Calculated properties

- AlInN2 [Pmn21]: DFT (PBEsol) volume 12.7 Å³ per atom
- AlBeGaSe4 [I-4, #82]: r2SCAN meta-GGA volume 22.5 Å³ per atom
- CSi2 [C2/m]: GFN1-xTB (tight binding) volume 14.4 Å³ per atom
- face-centered cubic Ir: DFT-LDA volume 13.9 Å³ per atom [lab value: volume 14.15 Å³/atom (diffraction)]
- CsAlBiH [P3m1]: SCAN0 volume 29.7 Å³ per atom
- Al6As2PSb3 [P3m1, #156]: DFT (PBEsol) volume 25.5 Å³ per atom
- CuHfZr4 [P4/mmm, #123]: PET-MAD-S 1.6 (machine-learned potential) volume 21.2 Å³ per atom
- KNa2ZnH5 [Immm]: PBEsol+D3 volume 12.2 Å³ per atom
- AsBGaN [P-6m2, #187], at 1 GPa: SevenNet-0+D3(BJ) (machine-learned potential) (remark: doubtful: it relaxed to a cell whose proportions differ from the given one's by over 8%) volume 14.8 Å³ per atom
- Co3CuNbTa [R3m, #160], biaxially strained by +1.5% in the (0001) plane: r2SCAN meta-GGA volume 12.9 Å³ per atom
- SrCuAgSiSSe3 [P1]: MACE-MPA-0 (machine-learned potential) volume 23.3 Å³ per atom
- L12 Pt3Ag [Pm-3m]: vdW-DF3-opt2 volume 15.6 Å³ per atom [lab value: volume 14.83 Å³/atom (diffraction)]
- AlCu2InO4 [C2/m, #12]: PBEsol+U volume 11.9 Å³ per atom
- CdSTe3Zn3 [R3m, #160]: DFT (PBEsol) volume 27.0 Å³ per atom
- AuPt2Zn3 [P4/mmm, #123], at 3 GPa: MACE-MPA-0 (machine-learned potential) volume 14.8 Å³ per atom
- Al3GaO8Zn2 [R-3m, #166], biaxially strained by +1.2% in the (0001) plane: r2SCAN meta-GGA volume 9.8 Å³ per atom
- Al4Cu4Mo3V [I4mm, #107], at 16 GPa: r2SCAN meta-GGA volume 12.8 Å³ per atom
- ordered Hf0.5Ti0.5Si [Pmn21, #31]: DFT (PBEsol) volume 15.6 Å³ per atom
- HfO8Si2Sn [C2/m, #12]: r²SCAN+rVV10 volume 9.9 Å³ per atom
- GaLa3Zn2 [P4/mmm, #123]: r²SCAN+D3(BJ)-ATM volume 26.2 Å³ per atom
- CdHg3S5Zn [R3m, #160], at 1 GPa: HSE06 hybrid DFT volume 24.3 Å³ per atom
- GaOSr3 [Pm-3m, #221]: DFT (PBEsol) volume 26.1 Å³ per atom
- As2Mo [C2/m, #12], biaxially strained by -0.8% in the (001) plane: HISS volume 16.1 Å³ per atom [lab value: unstrained As2Mo (C2): volume 16.77 Å³/atom (diffraction)]
- BaSrCuO2Se [I4/mmm]: r²SCAN+rVV10 volume 18.7 Å³ per atom
- MnCd3O4 [Pmmm]: r2SCAN meta-GGA volume 12.5 Å³ per atom
- Cu2Al [Fm-3m]: HSE06 hybrid DFT volume 15.3 Å³ per atom
- CaGa4Pt3 [P4/mmm, #123]: HSE06 hybrid DFT volume 18.6 Å³ per atom
- CoGaOsTi [F-43m, #216]: AM05 volume 13.0 Å³ per atom
- Co7Ga [Fm-3m, #225]: r2SCAN meta-GGA volume 11.2 Å³ per atom
- CrNb3V2 [Cmmm, #65]: r²SCAN-L volume 15.5 Å³ per atom
- MnCaSe2 [R-3m]: HSE06 hybrid DFT (remark: not the ground state) volume 23.2 Å³ per atom
- PbSnSSe [P21/m]: DFT (PBEsol) volume 25.9 Å³ per atom